Within DFT-PBEsol, CuZnRu2Sc8 [I4/mmm, tetragonal] is found to have a formation energy of -0.3 eV/atom.
Within AK13, V2CaO6 [C2/m, monoclinic] (-2.4% (001) biaxial strain) is found to have a calculated smallest direct gap of 3.168 eV.
CuAuSO [R3m, rhombohedral] was studied in DFT-PBEsol, where its volume equals 17 Å³/atom.
Within rigid-ion Morse (force field), ZnMgO2 [C2/m, monoclinic] (+3% (001) biaxial strain) is found to have a volume of 10 Å³/atom.
PbGe3O8 [C2/m, monoclinic] was studied in HSE06@PBE, where its calculated band gap equals 2.1 eV.
simple cubic Si was studied in PET-OMAD-S (machine-learned potential), where its volume equals 16 Å³/atom. Experiment gives Si (Fd-3m) a volume of 20.02 Å³/atom (300 K, diffraction).
Te3As4 [R-3m] (-2.4% biaxial strain in the (0001) plane) was studied in rev-vdW-DF2, where its volume equals 25 Å³/atom.
CS2 [Pbcn, orthorhombic] was studied in HSE06+D3 (remark: doubtful), where its mean electron effective mass equals 1.52 m_e.